Computed values

We ran HSE03 on Mo4ReS9Te in Cm (-2.4% biaxial strain in the (001) plane, other dimensions held) and found that its calculated band gap is 0.00 eV.
When a 2D form of Bi₂O₂ClBr (under an in-plane biaxial strain of -1%) is calculated with SevenNet-l3i5+D3(BJ) (machine-learned potential) (remark: without LO-TO splitting), the top optical phonon is 540 cm⁻¹.
When Cu₂GeS₂Te in Imm2 is calculated with PBEsol, the bulk modulus is 75 GPa.
We ran PBEsol on Cd3Y3RhCuZn in P-62c (on the lattice of Mg3Y3RhCuZn) and found that its calculated band gap is 0.00 eV.
We ran PBEsol on Ca₂Mg₂AgAu₃Zn₂ in C2 and found that its energy of formation is -0.46 eV per atom.
When CaCrF6 in R-3 is calculated with HISS (remark: doubtful: it relaxed to a cell whose proportions differ from the given one's by over 8%), the volume is 16.6 Å³ per atom. In experiments on it, the volume is 14.54 Å³/atom (diffraction).
We ran SevenNet-l3i5 (machine-learned potential) on MnSiN₂ in R3̄m (remark: not the ground state; doubtful: it relaxed to a cell whose proportions differ from the given one's by over 8%) and found that its volume is 11.1 Å³ per atom. When MnSiN2 (Pna21) is measured, the volume is 10.83 Å³/atom (diffraction).
When Sc2GeS4 in C2/m is calculated with PBEsol (remark: doubtful), the mean electron mass is 0.76 electron masses.
When Mg₄S₂SeTe in P3m1 is calculated with PBEsol, the volume is 25.8 Å³ per atom.
We ran PBEsol on a 2D form of In₂Sb₂STe₅ and found that its mean distance to the nearest neighbour is 2.855 Å, its height between the outermost atoms is 7.020 Å, its lattice constant a is 4.151 Å, its lattice constant b is 7.169 Å and its mean distance from the In site to its 6 nearest neighbours is 2.903 Å.
We ran MACE-MPA-0 (machine-learned potential) on Cd2SnO4 in Fddd and found that its energy of formation is -1.33 eV per atom.
When KSeO₄ in P1̄ is calculated with PBEsol, the static permittivity is 5.9.
We ran HSE06 on InB3P3As in Cm (+0.5% biaxial strain in the (001) plane) and found that its calculated smallest direct gap is 0.931 eV.
We ran GFN1-xTB (tight binding) on WMo₂TiSe₈ in P3m1 (remark: doubtful: it relaxed to a cell whose proportions differ from the given one's by over 8%) and found that its volume is 19.5 Å³ per atom.
When K₂LaNb₅O₁₅ in P4/mbm ((001) plane strained biaxially by -3.6%) is calculated with CHGNet 0.3.0+D3(BJ) (machine-learned potential), the energy relative to the unstrained cell is 35.34 meV/atom and the mean in-plane stress, positive in tension is -11.35 GPa.
We ran r2SCAN on ThPb in Pm3̄m and found that its calculated band gap is 0.00 eV.